| formula | symmetry | case | theory | remark | result | experiment |
|---|---|---|---|---|---|---|
| L10 NiPt | P4/mmm | - | r2SCAN+rVV10 | - | spin polarisation near the Fermi level -58.89 %; largest spin moment on one atom 0.963 μB | Ni0.5Pt0.5 (alloy, Fm-3m): ordered moment 0.28 μB (for Ni, magnetic diffuse neutron scattering) |
| Heusler MnCo2Si | Fm-3m | Zn substituting for Si, 1 in 8 | DFT-PBEsol | doubtful: the average over energy may be far from the value at the Fermi level itself, and can even change the other way | spin polarisation near the Fermi level 67.78 % | - |
| tetragonal MnFeNi2 | I-4m2 | (100) facet, 7.1 Å thin film | DFT-PBE | doubtful | spin polarisation near the Fermi level -49.97 % | - |
| Heusler MnFe2Si | - | - | DFT (r2SCAN) | - | spin polarisation near the Fermi level 93.87 %; largest spin moment on one atom 2.831 μB | - |
| O'3-sodium nickelate | - | - | DFT-PBEsol | doubtful: two programs disagree under PBEsol | spin polarisation near the Fermi level 65.31 % | - |
| orthorhombic IrPtAg2 | Pmm2 | - | DFT (r2SCAN) | - | spin polarisation near the Fermi level -10.09 %; largest spin moment on one atom 0.333 μB | - |
| hexagonal Laves phase TiFe2 | - | Fe-site Mo (Mo_Fe) (site 2 of 2), dopant: Mo, 12.5% | DFT (r2SCAN) | doubtful | spin polarisation near the Fermi level -1.32 %; net spin moment of the cell 12.02 μB; largest spin moment on one atom 2.514 μB | - |
| L12 MnPt3 | Pm-3m | (111) surface, 8.9 Å film | r2SCAN+rVV10 | - | spin polarisation near the Fermi level -8.93 %; largest spin moment on one atom 4.191 μB | - |
| tetragonal CoAgAl2 | P4/mmm | (110) facet, 4.0 Å thin film | DFT (LDA) | doubtful | spin polarisation near the Fermi level -6.04 %; largest spin moment on one atom 0.134 μB | - |
| L10 iron platinum | - | (110) facet, 7.6 Å thin film | DFT-PBEsol | doubtful | spin polarisation near the Fermi level -52.90 % | - |
| orthorhombic cobalt ditelluride | - | - | DFT-PBE | - | spin polarisation near the Fermi level 0.92 %; largest spin moment on one atom 0.297 μB | - |
| tetragonal chromium niobate | I-4m2 | O-site N (N_O) (next to 1 Cr and 2 Nb), dopant: N, 25% | DFT (r2SCAN) | - | spin polarisation near the Fermi level 99.98 %; net spin moment of the cell 2 μB; largest spin moment on one atom 2.209 μB | - |
| MnFe | - | (101) thin film, ~8 Å thick ({111} of the parent cubic lattice), outermost Mn replaced by Pd | DFT-PBE | doubtful | spin polarisation near the Fermi level -19.81 %; largest spin moment on one atom 2.280 μB | - |
| VSnSe3S | - | atomically thin sheet | DFT-PBEsol | - | spin polarisation near the Fermi level 21.38 %; largest spin moment on one atom 0.451 μB | - |
| bcc iron | Im-3m | (111) facet, 8.9 Å thin film | DFT-PBEsol | - | spin polarisation near the Fermi level 8.40 %; largest spin moment on one atom 2.740 μB | - |
| hexagonal cobalt aluminide | P-6m2 | (11-20) facet, 8.1 Å thin film | DFT (LDA) | doubtful | spin polarisation near the Fermi level -34.19 % | - |
| monoclinic VSn2PtS8 | P2 | - | vdW-DF2 | - | spin polarisation near the Fermi level 65.00 %; largest spin moment on one atom 1.242 μB | - |
| tetragonal FeCo2Ni | P4/mmm | - | DFT-PBEsol | doubtful | spin polarisation near the Fermi level -42.04 % | - |
| isoferroplatinum (Pt3Fe) | - | (111) facet, 8.9 Å thin film | DFT-PBEsol | not the ground state | spin polarisation near the Fermi level -20.56 %; largest spin moment on one atom 3.201 μB | - |
| CrSn2 | - | (0001) thin film, t ≈ 7 Å, outermost Cr atoms replaced with W | DFT-PBEsol | - | spin polarisation near the Fermi level -9.16 %; largest spin moment on one atom 3.019 μB | - |
| Fe2AlB2 MAB phase | - | B-site C (C_B), dopant: C, 10% | DFT-PBE | - | spin polarisation near the Fermi level -13.80 %; net spin moment of the cell 13.44 μB; largest spin moment on one atom 1.407 μB | - |
| orthorhombic VSnO4 | Cmmm | neutral vanadium vacancy (Vac_V), calculated in a cell of 24 atoms | DFT-PBEsol | - | spin polarisation near the Fermi level -8.20 %; net spin moment of the cell 0.156 μB | - |
| cubic HfCo2 | Fd-3m | Co-site Fe (Fe_Co), 1 out of 16 | DFT-PBEsol | doubtful | spin polarisation near the Fermi level -24.11 %; net spin moment of the cell 8.321 μB; largest spin moment on one atom 1.617 μB | - |
| rhombohedral dichromium triselenide | R-3 | neutral interstitial O (O_i), calculated in a cell of 30 atoms | DFT (LDA) | - | spin polarisation near the Fermi level 12.53 %; net spin moment of the cell 0.123 μB; largest spin moment on one atom 2.965 μB | - |